* Ag4V2O7 [No. 61]: r²SCAN+rVV10 calculated minimum vertical gap between the valence and conduction bands 1.54 eV
* NaVSi2O6 [No. 15]: PBE+D3 ΔEf -2.6 eV atom⁻¹
* CsCuS6 [No. 2]: rVV10 volume per atom 25 Å^3/atom [measured: volume 25.24 Å³/atom (diffraction)]
* romarchite (SnO): r²SCANh lattice constant a 3.793 Å, c 4.960 Å [measured: a = 3.796 Å (litharge type (B10))]